DFT results

| Formula | Symmetry | Case | Method | Remark | Result | lab value |
|---|---|---|---|---|---|---|
| ZnBa2O3 | C2/c | - | r²SCAN+rVV10 | - | formation enthalpy -2.52 eV atom⁻¹ | - |
| (001)-oriented Zn5Au6Mg surface | Immm | 6.6 Å film | HISS | - | calculated VBM–CBM gap 0.00 eV | - |
| SnGa2La5 | I4/mcm | neutral Sn-on-Ga antisite defect, 32-atom cell | DFT-r2SCAN | - | density of states within about 0.4 eV of the Fermi energy 0.960 states/eV per atom | - |
| TaHfK2O6 | Fm-3m | - | HISS | - | density of states within about 0.4 eV of the Fermi energy 0.391 states/eV per atom | - |
| ordered Sc0.2In0.6Al0.2N | Imm2 | - | HSE12s | - | calculated VBM–CBM gap 1.71 eV | - |
| Ga7P6Sb | R3m | neutral Ga-on-P antisite (site 2 of 6), 42-atom cell, from the pure elements | DFT-PBEsol | - | energy of formation 2.13 eV | - |
| Ru6Ge2Si | P-62m | - | PBEsol+SOC | - | density of states within about 0.4 eV of the Fermi energy 1.193 states/eV per atom | - |
| Na3TeH | P6_3/mmc | - | mBJ | - | calculated maximum gap around the Fermi energy 4.182 eV; calculated E_LUMO − E_HOMO 4.182 eV | - |
| Ga2Ni2Ba | I4/mmm | - | DFT-PBEsol | - | density of states within about 0.2 eV of the Fermi energy 0.640 states/eV per atom; modulus of rigidity (Hill average) 18.94 GPa; polycrystalline Young's modulus (Hill) 51.87 GPa; c11 98.37 GPa; c12 47.41 GPa; c13 55.08 GPa | - |
| (100)-oriented GaPd2Mn surface | I4/mmm | 4.0 Å film | DFT-PBEsol | - | magnetization M 1.13 Bohr magnetons per atom | - |
| (100)-oriented Ag5SrSe4 surface | Immm | 8.4 Å film | DFT-HSE06 | - | CBM depth below vacuum 3.93 eV | - |
| (11-20)-oriented ordered GeS0.5Se0.25Te0.25 surface | R3m | 5.9 Å film | r²SCAN+SOC | doubtful: it includes the strain energy of another functional's geometry | surface energy 0.30 J/m^2 | - |
| Ga2Te5 | I4/m | In-on-Ga substitution, 1 in 8 | r²SCANh | - | calculated maximum gap around the Fermi energy 1.740 eV; calculated E_LUMO − E_HOMO 1.740 eV | Ga2Te5 (I4/m): smallest direct gap 1.36 eV (film, optical absorption corrected for scattering) |
| (101)-oriented Al4Pd5Ta surface | P4/mmm | 11.6 Å film | DFT-PBEsol | - | density of states within about 0.2 eV of the Fermi energy 0.543 states/eV per atom | - |
| RaTe | - | (110) slab, about 13 Å thick, with Ba for the outermost Ra | DFT-r2SCAN | - | CBM depth below vacuum 2.45 eV | - |
| Zr3Sc2C4 | C2/m | Hf-on-Zr substitution (6-fold site), 1 in 9 | DFT (LDA) | - | density of states within about 0.4 eV of the Fermi energy 0.401 states/eV per atom | - |
| (100)-oriented Ag3AsS4 surface | Pmn2_1 | 15.5 Å film | DFT-HSE06 | - | calculated VBM–CBM gap 2.17 eV | - |
| Ni7Pd | P4/mmm | Pt-on-Ni substitution (site 3 of 4), 3.57% Pt | BEEF-vdW | - | density of states within about 0.4 eV of the Fermi energy 1.451 states/eV per atom; spin polarisation in the vicinity of the Fermi level -65.09 %; total spin magnetic moment of the cell 18 μB; largest local spin magnetic moment μ_spin 0.701 μB | - |
| (010)-oriented Ge3SSeTe surface | Cm | 5.9 Å film | r²SCAN+rVV10 | - | calculated VBM–CBM gap 0.65 eV | - |
| Zr3Se4 | - | (001) slab, about 12 Å thick, with S for the outermost Se | DFT-PBEsol | - | work function Φ 4.76 eV | - |
| (11-20)-oriented AlPdMgBa surface | R3m | 4.5 Å film | HSE12s | - | density of states within about 0.2 eV of the Fermi energy 0.921 states/eV per atom | - |
| InRh5Sc4 | P4/mmm | - | PET-OMAD-S+D3(BJ) (machine-learned potential) | - | mean atomic volume 15.5 A^3/atom | - |
| Ga3Zn6Au3SrBa2 | Fmm2 | - | r²SCAN+D4 | - | mean atomic volume 21.4 A^3/atom | - |
| Ta3Ti2Ge3 | P6_3/mcm | - | mBEEF | doubtful: a reported test of magnetic order or of stability may not show what is said of it | density of states within about 0.4 eV of the Fermi energy 0.753 states/eV per atom | - |
| OsK2CsO4 | I-4m2 | Co-on-Os substitution, 1 in 4 | DFT-r2SCAN | - | unit-cell edge length a 6.299 angstrom; unit-cell edge length c 8.288 angstrom; average distance from the dopant site to its 4 nearest neighbors 1.792 angstrom; ΔV_atom/V_atom 3.470 % | - |
| MnCu2Ga | Fm-3m | (110) surface, 8.3 Å film | DFT-r2SCAN | doubtful: it includes the strain energy of another functional's geometry | surface energy 1.33 J/m^2 | - |
| (101)-oriented AlGaSrS4 surface | P4/nbm | 9.2 Å film | HSE12s+SOC | - | VBM depth below vacuum 6.76 eV | - |
| Pd6Ba2SiAs | R-3m | - | DFT-PBEsol | - | unit-cell edge length a 6.655 angstrom; unit-cell edge length c 16.23 angstrom | - |
| (100)-oriented TaTi8 surface | I4/mmm | 8.7 Å film | DFT-PBEsol | - | calculated VBM–CBM gap 0.00 eV | - |
| VNb2Ta2N5 | P-6m2 | neutral vanadium-on-Ta antisite defect, 40-atom cell, from the pure elements | r²SCAN+D3(BJ)-ATM | - | energy of formation 0.20 eV | - |
| In2AlF6 | C2/m | (010) surface, 3.6 Å film | DFT (LDA) | doubtful | work function Φ 6.08 eV | - |
| ordered YAgTe1.5S0.5 | Cm | - | rSCAN | - | mean atomic volume 27.7 A^3/atom | - |